Calculated properties

r²SCAN run on Mg2Ag3Ge (magnesium silver germanide) (No. 194) finished: Fermi-level density of states = 0.23 per eV per atom
r2SCAN+rVV10 run on La8Sn3Te4S (No. 166) finished: occupation n_5p per Sn atom = 3.0, DOS-weighted average of E − E_F over occupied Sn 5p states = -1.34 eV, occupation n_5s per Te atom = 1.6, DOS-weighted average of E − E_F over occupied Te 5s states = -11.90 eV, occupation n_5p per Te atom = 4.4, DOS-weighted average of E − E_F over occupied Te 5p states = -3.62 eV
r²SCAN run on Sr2YbCu2O4Cl2 (No. 139) finished: magnitude of m_s(Yb) with SOC = 0.53 μ_B, total m_s (with SOC) = 0.08 μB per formula unit
r²SCAN run on intermetallic Nb6Mo2Ga (No. 164) finished: λ at the reflectance dip = 470 nm, R_min at the reflectivity dip = 54 %
r2SCAN+rVV10 shifted to the HSE06 gap run on C10H10Br2Cl4N2O2U (C2/m) finished: static index of refraction (electronic only) = 1.76, ε_inf = 3.10, index of refraction n for 589 nm light = 1.80, birefringence in the long-wavelength limit = 0.291, birefringence at 589 nm = 0.309, Abbe no. = 29
r²SCAN run on intermetallic Mg2Rh2Zn (No. 127) finished: average Bader charge of Mg = 1.57 e, average Bader charge of Rh = -1.58 e, average Bader charge of Zn = 0.02 e
r2SCAN+rVV10 run on La4AsTe2S (No. 10) finished: nearest-neighbour bond length d(La–S) = 2.97 Å, nearest-neighbour bond length d(La–As) = 3.00 Å, nearest-neighbour bond length d(La–Te) = 3.25 Å
r2SCAN+rVV10 run on Rb2CdZn2Se4 (rubidium cadmium zinc selenide) (No. 12) finished: electron effective mass along the b axis = 0.20 m0, electron effective mass at 22° from the c axis = 0.21 m0, m_e* (12° from [101]) = 0.23 m0
r²SCAN run on intermetallic Ti5MnFe6 (No. 71) finished: Fermi-level density of states = 0.86 per eV per atom
r²SCAN run on Y6AlSi2 (Immm) finished: formation enthalpy = -0.6 eV atom⁻¹
r²SCAN run on intermetallic Er2Mg (No. 139) finished: real part of the dielectric constant at a wavelength of 633 nm = 1.5, imaginary part of the dielectric function at 633 nm = 19
r²SCAN run on Y8Ge3PSe4 (No. 166) finished: bulk modulus K = 75 GPa
r²SCAN run on KPd2S3 (R-3m) finished: non-SOC r2SCAN band gap = 1.15 eV
r2SCAN+rVV10 run on U(P2S6)2 (I41/a) finished: energy separation to the next valence band of the same spin = 0.00 eV, absolute energy difference between the majority- and minority-spin VBMs = 0.64 eV
r²SCAN run on Tb5Tl3 (I4/mcm) finished: volume = 29 Å³ per atom; vs experimental value: Tb5Tl3 (P63/mcm): volume 28.78 Å³/atom (diffraction)
r2SCAN+U run on KBaUCl6 (potassium barium uranium chloride) (No. 163) finished: occupation n_3p per K atom = 6.0, DOS-weighted average of E − E_VBM over occupied K 3p states = -14.24 eV, occupation n_5p per Ba atom = 6.0, DOS-weighted average of E − E_VBM over occupied Ba 5p states = -13.52 eV, occupation n_6d per U atom = 1.6, occupation n_5f per U atom = 3.2